Within DFT (LDA), LiMoOsAl [F-43m, #216] is found to have an E_f of -0.32 eV/atom.

Within DFT-r2SCAN, Pt6AuMn [Fm-3m, #225] (remark: not the ground state; without LO-TO splitting) is found to have a maximum zone-center phonon frequency (no LO-TO splitting) of 193 cm-1.

zircon-type lutetium orthovanadate (+0.8% biaxial strain parallel to (001)) was studied in DFT-PBEsol, where its E_strain equals 1.319 meV atom⁻¹ and its average in-plane normal stress (+ tensile, − compressive) equals 2.063 GPa.

Within DFT-r2SCAN, 8H-ZnS [P63mc] (+0.8% biaxial strain in the (11-20) plane) is found to have an E_strain of 1.105 meV atom⁻¹ and an average in-plane normal stress (+ tensile, − compressive) of 1.129 GPa.

Experimentally, SiP (Cmc21) has a formation enthalpy of -61.9 kJ/mol (298 K). Within MACE-MPA-0+D3(BJ) (machine-learned potential), SiP (silicon phosphide) [R-3m, #166] is found to have an E_f of -0.17 eV/atom.

WPt5 [P-62m, #189] ([1-100] axis strained uniaxially by +1%) was studied in r2SCAN+SOC, where its calculated band gap Eg equals 0.00 eV.

Within PET-OMat-S (machine-learned potential), InPbSb2 [R-3m] is found to have a GH of 14.52 GPa, a Young's modulus (Voigt–Reuss–Hill average) of 39.84 GPa, a C11 of 71.62 GPa, a C12 of 37.24 GPa, a C13 of 46.07 GPa and a C33 of 64.64 GPa.

Rb2Cu2HfS4 [C222, #21] (ε = +3% along [001], all other strain components zero) was studied in DFT-HSE06, where its calculated Eg^dir equals 3.438 eV, its E_strain equals 4.455 meV atom⁻¹ and its uniaxial stress (tension positive) equals 1.850 GPa.

BeMgCd2Te4 [P-42m, #111] was studied in SCAN (remark: doubtful: it includes the strain energy of another functional's geometry), where its energy relative to the composition-weighted average of BeCd3Te4 and BeMg3Te4 in their P-43m forms equals -0.540 meV atom⁻¹.

Within DFT-HSE06, Ni2Al [I4/mcm, #140] (pressurized to 8 GPa) is found to have a lowest zone-centre optic mode frequency (negative when imaginary) of -47.57 cm-1.

Within GLLB-SC, BaZnO2 (barium zincate) [Cmcm, #63] (-1.5% biaxial strain parallel to (001)) is found to have a calculated Eg^dir of 4.658 eV.

Within r2SCAN+rVV10, Cd2BiSbO6 [R-3] is found to have a CBM effective mass of 0.76 m0.

ordered Mg0.25Cd0.25Zn0.5S [I-4, #82] was studied in rev-vdW-DF2, where its volume equals 21.9 Å³ per atom.

Experimentally, Ga0.25Al0.75N (alloy, wurtzite, P63mc) has a band gap of 5.25 eV (film, 300 K, deep-UV photoluminescence). ordered Ga0.25Al0.75N [R3m, #160] (-1% biaxial strain parallel to (0001)) was studied in evGW@r2SCAN, where its calculated Eg^dir equals 5.275 eV.

Within DFT-PBEsol, Rb2AuAgSe2 [C2/m, #12] is found to have an aggregate shear-wave velocity VS of 1.075 km s⁻¹ and a θD from the mean sound velocity of 109.4 K.

Ga2AlBP4 [Amm2] (-3% uniaxial strain along [010]) was studied in DFT-r2SCAN (remark: doubtful), where its mean high-frequency relative permittivity equals 9.280 and its n∞ (orientational average) equals 3.046.

Experiment gives Al2O3 (hR10, R-3c) at ambient pressure a band gap of 8.7 eV (ceramic, >99% purity). theta-Al2O3 [C2/m] (at 6 GPa) was studied in DD-r2SCANH, where its calculated Eg^dir equals 9.083 eV.

Within DFT (LDA), ScRbO2 [R-3m, #166] is found to have an E_f of -2.93 eV/atom.

Zn3PdAg [C2/c, #15] (pressurized to 7.5 GPa) was studied in DFT-r2SCAN, where its average DOS within approximately ±0.2 eV of the Fermi level equals 0.260 states/eV per atom.

CaGa2SiN4 [I-42m, #121] (pressurized to 12 GPa) was studied in DFT-r2SCAN, where its ΔV/V0 equals -7.631 %.

CaRuCuSi2 [I-4m2] was studied in DFT (LDA), where its volume equals 15.7 Å³ per atom.

Rb3ScCl6 [R-3] was studied in DFT-PBEsol, where its low-frequency dielectric constant equals 6.5.

Within PET-OMat-S+D3(BJ) (machine-learned potential), ordered Cs0.5Rb0.5NaSe [P4mm, #99] is found to have a GH of 10.23 GPa, a Young's modulus (Voigt–Reuss–Hill average) of 26.29 GPa, a C11 of 36.36 GPa, a C12 of 8.60 GPa, a C13 of 15.71 GPa and a C33 of 30.78 GPa.

GaAlBAs3 [P3m1, #156] was studied in DFT-PBEsol (remark: doubtful: the gap is so narrow that the bands may be inverted), where its CBM effective mass equals 0.10 m0.

Within vdW-DF3-opt2, CsAg2F3 [Immm, #71] is found to have a volume of 19.0 Å³ per atom.

Within DFT-PBEsol, LiCuAl2SeTe3 [P1, #1] is found to have a polycrystalline P-wave velocity of 3.920 km s⁻¹, an aggregate shear-wave velocity VS of 2.052 km s⁻¹ and a θD from the mean sound velocity of 229.8 K.

TiTaSi [P4/nmm, #129] was studied in r2SCAN-L, where its average DOS within approximately ±0.4 eV of the Fermi level equals 0.600 states/eV per atom.

Within DFT-PBEsol, Pb2CdSnSe4 [R3m, #160] is found to have a bulk modulus K of 58 GPa.

Within HSEsol, Ca2NiPd [Fm-3m, #225] is found to have a volume of 20.3 Å³ per atom.

VGaO3 [R-3] was studied in DFT-PBEsol, where its total magnetic moment per atom equals 0.40 μB per atom.

Ag3VS3Se [R3m, #160] was studied in DFT (LDA), where its volume equals 24.4 Å³ per atom.

Ca4MgTe4S [Immm, #71] was studied in DFT (LDA), where its volume equals 27.8 Å³ per atom.